[GGA-PBEsol] rhombohedral Sc₂C₃N₆ (R3̄c), under an applied pressure of 2.5 GPa: computed E_g = 3.22 eV
[r2SCANh] Pt4TiSSe9 (P3m1): computed E_g = 0.28 eV
[GGA-PBEsol] orthorhombic Ni₂PtCo₃W₂ (Pmm2), -0.75% strain applied along the [001] axis: computed E_g = 0.00 eV
[HSE] tetragonal PbCdRb₂Te₄ (P4/nbm): computed E_g = 0.60 eV
[HSE] cubic InHg₇ (Fm3̄m): computed E_g = 0.00 eV
[HLE17] trigonal ordered In₀.₈₇₅Ga₀.₁₂₅Se₀.₆₂₅S₀.₃₇₅ (P3m1): computed E_g = 0.86 eV
[HSE] CrAg3 (Pm-3m): computed E_g = 0.00 eV
[HSE] orthorhombic WFeO₄Cl (Pmmn), 90° spin spiral: computed E_g = 3.36 eV
[PBE0] trigonal TiBaSe₃ (P3m1), +4.5% shear deformation between [0001] and [112̄0]: computed E_g = 1.88 eV [lab value: unstrained TiBaSe3 (P31c): band gap 0.2 eV (lowest absorption edge in polarised infrared transmission)]
[HSE12s] hexagonal Li₅Si (P6̄2m): computed E_g = 0.00 eV
[SCAN0] monoclinic CoSr₃C₃P₂N (Pm): computed E_g = 1.48 eV
[DSH+SOC] RbKNaSb (P63mc): computed E_g = 1.12 eV